Within HSE06, ordered CuIn0.5Ga0.5SeS (space group No. 42) is found to have a theoretical smallest direct gap of 1.109 eV. Experimentally, CuIn0.5Ga0.5SeS (alloy, I-42d) has a band gap of 1.56 eV (nanostructure, 295 K, optical absorption). Within GW (G0W0@r2SCAN), ordered Ga0.625Sc0.375N (space group No. 156) (fixed Ga5Al3N8 cell) is found to have a theoretical smallest direct gap of 4.340 eV. Al6 As5 P1 (space group No. 21) was studied in HLE17, where its theoretical smallest direct gap equals 2.563 eV. Within optB86b-vdW, Mg2 Pb2 S5 Sn1 (space group No. 160) (at p = 4 GPa) (remark: doubtful: the gap is so narrow that the bands may be crossed or inverted) is found to have a theoretical smallest direct gap of 0.745 eV. BaZnOTe (space group P63mc) was studied in LDA, where its theoretical smallest direct gap equals 1.773 eV. Within LDA, Al2 Ga1 N3 (space group No. 164) (+2% [11-20] uniaxial strain, lateral dimensions fixed) is found to have a theoretical smallest direct gap of 3.892 eV. Measurements on Al2 Ga1 N3 (alloy, P63mc) find a band gap of 4.87 eV (film, optical transmittance and reflectance). Within HISS+SOC, Rb2NaInF6 (space group I4/m) (+3.6% biaxial strain in the (110) plane, other dimensions held) is found to have a theoretical smallest direct gap of 8.623 eV. Within HISS, Ca3Cd2Cu2As4 (space group P-3m1) is found to have a theoretical smallest direct gap of 1.319 eV. As3 Ga1 In2 (space group No. 156) was studied in HSE06, where its theoretical smallest direct gap equals 0.365 eV. O6 Sb1 Sr2 Y1 (space group No. 12) was studied in evGW0@r2SCAN, where its theoretical smallest direct gap equals 6.556 eV. Hg1 K1 O2 Rb1 (space group No. 107) was studied in PBEsol, where its theoretical smallest direct gap equals 2.131 eV. As1 Ge1 Rb1 (space group No. 156) (fixed KGeAs cell) was studied in WC, where its theoretical smallest direct gap equals 0.382 eV. Ag1 Sc1 Se2 (space group No. 156) was studied in TPSSh, where its theoretical smallest direct gap equals 2.194 eV. ordered Sn0.25Si0.75 (space group No. 156) (-2% [0001] uniaxial strain) was studied in GW (G0W0@r2SCAN) (remark: doubtful), where its theoretical smallest direct gap equals 0.621 eV. Within PBEsol, Ag2 In1 S1 Sc1 Se3 (space group No. 1) is found to have a theoretical smallest direct gap of 1.236 eV. Within GFN1-xTB (tight binding), ordered Ge0.5Si0.5C (space group No. 187) (-0.5% [11-20] uniaxial strain) is found to have a theoretical smallest direct gap of 2.138 eV. Within HSE06, calcium difluoride (space group No. 225) (fixed CdF2 cell) is found to have a theoretical smallest direct gap of 9.879 eV. When unstrained CaF2 (Fm-3m) is measured, the smallest direct gap is 12.1 eV (far-UV reflectance). Within HSE06, MgCd2S3 (space group Immm) is found to have a theoretical smallest direct gap of 1.709 eV. Within HSEsol, ordered Hf0.5Zr0.5SiO4 (space group No. 82) is found to have a theoretical smallest direct gap of 6.234 eV. ordered MgS0.5Te0.5 (space group No. 160) was studied in HLE17, where its theoretical smallest direct gap equals 2.460 eV. Within r²SCAN, Cl3 H4 N1 Pb1 (space group No. 146) (at p = 12 GPa) is found to have a theoretical smallest direct gap of 4.026 eV. scandium orthoniobate (space group No. 15) was studied in optPBE-vdW, where its theoretical smallest direct gap equals 3.438 eV. Experimentally, ScNbO4 (monoclinic wolframite-type, P2/c) has a band gap of 4.8 eV (powder, UV-vis diffuse reflectance). Within HSE06, Ba2CaB2Se4O2 (space group P-1) is found to have a theoretical smallest direct gap of 3.625 eV. Within BLYP, Ca5TeSe4 (space group Immm) is found to have a theoretical smallest direct gap of 2.293 eV.